Simulation summary

With PBEsol, we obtain for tetragonal ordered SrS0.2Se0.8 [No. 139] (at 1 GPa) (remark: without LO-TO splitting) a highest-frequency Γ mode without LO–TO splitting of 235 1/cm.

Calculations on cubic RhAg [No. 221] with r²SCAN (remark: without LO-TO splitting) yield a highest-frequency Γ mode without LO–TO splitting of 200 1/cm.

Calculations on rhombohedral ordered PbS0.2Se0.6Te0.2 [No. 160] with PET-OMat-S (machine-learned potential) (remark: without LO-TO splitting) yield a highest-frequency Γ mode without LO–TO splitting of 191 1/cm.

Calculations on CuHf2As3 [P-4m2] with PBEsol (remark: without LO-TO splitting) yield a highest-frequency Γ mode without LO–TO splitting of 223 1/cm.

Calculations on tetragonal Na2CsNbO4 [No. 121] with r2SCAN+D3(BJ) (remark: without LO-TO splitting) yield a highest-frequency Γ mode without LO–TO splitting of 812 1/cm.

Calculations on trigonal InAlWO6 [No. 163] (+1% biaxial strain in the (0001) plane) with r²SCAN (remark: without LO-TO splitting) yield a highest-frequency Γ mode without LO–TO splitting of 818 1/cm.

With r²SCAN, we obtain for trigonal SrPbTeO6 [No. 149] (remark: without LO-TO splitting) a highest-frequency Γ mode without LO–TO splitting of 674 1/cm.

Calculations on Bi4O7 [P-1] with PBEsol (remark: without LO-TO splitting) yield a highest-frequency Γ mode without LO–TO splitting of 621 1/cm.

With MACE-MPA-0 (machine-learned potential), we obtain for tetragonal Ta2W [No. 139] (remark: without LO-TO splitting) a highest-frequency Γ mode without LO–TO splitting of 171 1/cm.

Calculations on BaWF6 [R-3m] with PET-MAD-S 1.6 (machine-learned potential) (remark: without LO-TO splitting) yield a highest-frequency Γ mode without LO–TO splitting of 663 1/cm.

Calculations on rhombohedral Cd6BeS7 [No. 160] with r²SCAN (remark: without LO-TO splitting) yield a highest-frequency Γ mode without LO–TO splitting of 615 1/cm.

Calculations on Hf2ZrS4Te2 [P3m1] with rVV10 (remark: without LO-TO splitting) yield a highest-frequency Γ mode without LO–TO splitting of 300 1/cm.

With MACE-MPA-0 (machine-learned potential), we obtain for monoclinic LaAs2 [No. 11] (remark: without LO-TO splitting) a highest-frequency Γ mode without LO–TO splitting of 169 1/cm.

Calculations on monoclinic CoPtCu10 [No. 12] (at 3 GPa) with MACE-MPA-0 (machine-learned potential) (remark: without LO-TO splitting) yield a highest-frequency Γ mode without LO–TO splitting of 252 1/cm.

With PET-OMAD-S (machine-learned potential), we obtain for rhombohedral BaCaPtGa [No. 160] (remark: without LO-TO splitting) a highest-frequency Γ mode without LO–TO splitting of 195 1/cm.

Calculations on tetragonal EuLiSF [No. 129] with HSE06 (remark: without LO-TO splitting) yield a highest-frequency Γ mode without LO–TO splitting of 465 1/cm.

With LDA, we obtain for rhombohedral AgInSe2 [No. 166] (remark: without LO-TO splitting) a highest-frequency Γ mode without LO–TO splitting of 166 1/cm. When AgInSe2 (I-42d) is measured, the highest zone-centre phonon is 219 cm⁻¹ (single crystal, polarised far-infrared reflectivity at room temperature).

Calculations on cubic Ba6SnS8 [No. 225] with PBEsol (remark: without LO-TO splitting) yield a highest-frequency Γ mode without LO–TO splitting of 239 1/cm.

With PBEsol, we obtain for GaBiSbInO6 [R3] (at 2 GPa) (remark: without LO-TO splitting) a highest-frequency Γ mode without LO–TO splitting of 650 1/cm.

With PBE0, we obtain for rhombohedral SrRuHgH6 [No. 160] (remark: without LO-TO splitting) a highest-frequency Γ mode without LO–TO splitting of 1889 1/cm.

With r²SCAN, we obtain for trigonal Lu2O2Te [No. 164] (+1% biaxial strain in the (10-10) plane) (remark: without LO-TO splitting) a highest-frequency Γ mode without LO–TO splitting of 472 1/cm.

Calculations on Ti2PtPd [P4/mmm] with MACE-MPA-0 (machine-learned potential) (remark: without LO-TO splitting) yield a highest-frequency Γ mode without LO–TO splitting of 243 1/cm.

With N12, we obtain for cubic RhSn2 [No. 225] (-1% biaxial strain in the (001) plane) (remark: without LO-TO splitting) a highest-frequency Γ mode without LO–TO splitting of 169 1/cm.

Calculations on tetragonal Au5Pt [No. 123] with PET-OMAD-S (machine-learned potential) (remark: without LO-TO splitting) yield a highest-frequency Γ mode without LO–TO splitting of 162 1/cm.